r2SCAN+U run on (10-2)-oriented iron pyroborate surface [P-1, #2] finished: γ_surf = 0.44 J/m2
r2SCAN+rVV10 run on SrSbSe3 [P2_12_12_1, #19] finished: modulus of rigidity (G) = 18 GPa, E-modulus = 47 GPa
DFT-r2SCAN run on (211)-oriented Cu3Au-type MgPt3 surface finished: γ_surf = 1.86 J/m2
DFT-HSE06 run on BaPbBi4Nb4O18 [Amm2, #38] finished: volumetric mass density = 7.59 g cm⁻³, energy relative to the most stable decomposition products = 5 meV/atom
r2SCAN0 run on SrNiZr7O16 [P1, #1] finished: calculated smallest direct gap = 5.97 eV, volumetric mass density = 5.54 g cm⁻³, energy relative to the most stable decomposition products = 80 meV/atom
DFT-r2SCAN run on Fe4GaAl3 [Pmmm] finished: bulk modulus B = 141 GPa
DFT-r2SCAN run on SrCoSi [P4/nmm, #129], no spin finished: cell volume per atom = 22.8 Å³/atom
the study of a defect in HSE06 (with r2SCAN's lattice and size correction) run on thortveitite-type indium disilicate, Zn interstitial (Zn(i)) finished: depth of the defect donor level from the conduction band edge (HSE06 hybrid functional) = 0.74 eV, HSE06 depth of the defect's deepest level from the nearer band edge = 0.74 eV
DFT-PBEsol run on Y3SiN2 [P63/mmc] finished: modulus of rigidity (G) = 84 GPa, E-modulus = 208 GPa
DFT-r2SCAN run on Eu3HgO [Pm-3m, #221] finished: magnetization M = 4.48 μB/atom
DFT-r2SCAN run on Fe3Ir [P63/mmc] finished: average energy of a set of vacancies = 2.01 eV
RPBE run on (0001)-oriented CaPtCu4 surface [P-6m2, #187], slab: large finished: E_ads(O) from RPBE = 0.105 eV
the study of a defect (r2SCAN, along one configuration coordinate) run on Cu6Zn3Sn3Se4S8 [Cm, #8], substitutional Ti on the Cu site (Ti(Cu)) finished: FWHM of the defect emission band at 300 K = 0.23 eV, Huang–Rhys parameter S of the defect center = 6.0
RPBE run on Th4Si3S [I4/mmm, #139] finished: E_ads(N) from RPBE = -1.19 eV
DFT-r2SCAN run on Y9In3O2 [P-3m1, #164] finished: cell volume per atom = 24.0 Å³/atom
r2SCAN+rVV10 run on (021)-oriented SmBiO4 surface [C2/c, #15] (remark: 4f levels left out) finished: χ (semilocal DFT) = 5.27 eV, semilocal ionisation potential IP = E_vac − E_V = 6.50 eV
DFT-HSE06 run on Cu16Zn8Sn7WS32 [I-4, #82] finished: calculated VBM–CBM gap = 1.06 eV
DFT-r2SCAN run on γ-zinc phosphate finished: cell volume per atom = 12.3 Å³/atom; vs expt.: Zn3(PO4)2 (C2/c): volume 12.80 Å³/atom (diffraction)
r2SCAN+rVV10 run on (100)-oriented Y5Ir2Te2 surface [Cmce, #64] finished: work function Φ = 3.89 eV
r2SCAN+rVV10 run on (0001)-oriented 1T-zirconium disulfide surface finished: valence band maximum below the vacuum level = 6.77 eV; vs expt.: ZrS2 (P-3m1): ionisation energy 6.9 eV (single crystal, (001) face, photoemission threshold)
r2SCAN0 run on Ca16Zr15SnO48 [P-1, #2] finished: magnetization M = 0.00 μB/atom
DFT-HSE06 run on Bi2MgO4 [C2/m, #12] finished: calculated smallest direct gap = 3.74 eV, calculated fundamental gap including spin–orbit effects = 3.15 eV
r2SCAN+rVV10 run on (201)-oriented TiGa15Bi8P8 surface [C2, #5] finished: γ_surf = 0.72 J/m2
r2SCANh run on BaNb2O6 [Pmc21] finished: calculated smallest direct gap = 4.30 eV, volumetric mass density = 5.55 g cm⁻³; vs expt.: BaNb2O6 (phase not stated): density 5.44 g/cm³; BaNb2O6 (C2221): band gap 3.77 eV (powder, diffuse reflectance)